r²SCAN run on La2NI2Br in Ibam finished: net spin moment = 0.0 Bohr magnetons per atom
r²SCAN run on Ho2BeO3(CO3) in R32 (remark: 4f levels left out) finished: calculated bandgap energy = 5.4 eV
r²SCAN+rVV10 run on La3TaSb5 in P63/mcm finished: theoretical density = 8.07 g/cm³, energy above the convex hull of competing phases = 33 meV atom⁻¹, E_coh = 4.94 eV/atom, N(E_F) = 0.28 per eV per atom
r²SCAN run on ScRhPd4H4 in Cmmm finished: ΔH_f = -0.4 eV/atom
HSE06 run on CuGaCl4 in P-42c finished: calculated minimum direct band gap = 3.83 eV
an optimally tuned hybrid (PBE-based) run on RbGaSn2O6 in C2/m finished: tuned fraction of short-range exact exchange = 25.7 %, spread of the Wannier function used for tuning = 0.88 Å²
HSE06+D3 run on HgIBr (mercuric bromoiodide) in Cmc21 finished: calculated minimum direct band gap = 3.05 eV, theoretical density = 6.49 g/cm³, energy above the convex hull of competing phases = 12 meV atom⁻¹ [measured: HgIBr (alloy, Cmc21): band gap 2.7 eV (approximate absorption edge from UV-vis diffuse reflectance)]
r²SCAN run on BaCo2In6Ga3 in P6/mmm finished: net spin moment = 0.0 Bohr magnetons per atom
r²SCAN, of the electrons alone, at long wavelengths run on MgAl2F8 in C222 finished: birefringence = 0.008, RI = 1.323
r²SCAN run on CaRuAsF in P4/nmm finished: calculated bandgap energy = 0.0 eV
r²SCAN+rVV10 run on Y2GeN2 in P4/nmm finished: ΔH_f = -1.4 eV/atom
HSE06 run on AgIn2SbBr6 in Fm-3m finished: calculated minimum direct band gap = 2.30 eV
r²SCAN run on Pd3ZnIn2 in P-3m1 finished: calculated bandgap energy = 0.0 eV
G0W0 with the Bethe-Salpeter equation (from r²SCAN) run on CaTiSiO5 in C2/c finished: lowest direct exciton energy (G0W0+BSE) = 4.35 eV, calculated E_b of the optical-gap exciton = 1.11 eV
r²SCAN+rVV10 run on RaSbO3 in Fm-3m finished: ΔH_f = -2.2 eV/atom
r²SCAN run on Sr2CaF6 in Immm finished: ΔH_f = -4.2 eV/atom
r²SCAN+rVV10 run on Pb2Bi2HgTe5 in P-3m1 finished: theoretical density = 7.97 g/cm³, energy above the convex hull of competing phases = 34 meV atom⁻¹, E_coh = 2.75 eV/atom
r²SCAN+rVV10 run on PbZrBr2 in P-3m1 finished: volume per atom = 27 A^3/atom
r²SCAN+rVV10 run on GeIBr in P3m1 finished: net spin moment = 0.0 Bohr magnetons per atom
r²SCAN run on Cs2Pd5Se6 in R-3m finished: theoretical density = 6.65 g/cm³, energy above the convex hull of competing phases = 77 meV atom⁻¹, E_coh = 3.49 eV/atom, N(E_F) = 0.20 per eV per atom
time-dependent r²SCAN run on α-aluminium oxide hydroxide finished: position of the main maximum of −Im(1/ε) in TD-DFT = 26.1 eV
r²SCAN+rVV10 with independent particles and G0W0's gap, at long wavelengths run on NaNbTe2 in P63/mmc finished: independent-particle birefringence Δn in the long-wavelength limit = 0.817, zero-frequency IPA refractive index n(0) = 3.59
optB86b-vdW run on PbGeBr2Cl2 in Pm finished: volume per atom = 31 A^3/atom
r²SCAN run on OsTeS in P213 finished: theoretical density = 10.46 g/cm³, E_coh = 4.68 eV/atom